Computed values

PbSnO3 in R3m by GGA-PBEsol -> calculated smallest direct gap 1.676 eV [experiment: PbSnO3 (Fd-3m): band gap 2.8 eV (powder, UV-vis diffuse reflectance)]
Mn15Fe8B6 in Fm-3m by GGA-PBE -> lattice constant a 10.49 Å
Mg2Pb in Fm-3m by r²SCAN -> lattice constant a 6.823 Å, density 5.350 g/cm³, mean distance to the nearest neighbour 2.954 Å, shortest distance from Mg to its first shell of neighbours 2.954 Å, longest distance from Mg to its first shell of neighbours 2.954 Å [experiment: a = 6.836 Å (antifluorite, 298 K), density 5.1 g/cm³ (antifluorite)]
In2SeS in R3m, +1.5% equibiaxial strain in (0001), other strain components zero by PBE+D3(BJ) (remark: without LO-TO splitting) -> highest zone-center phonon 251 cm-1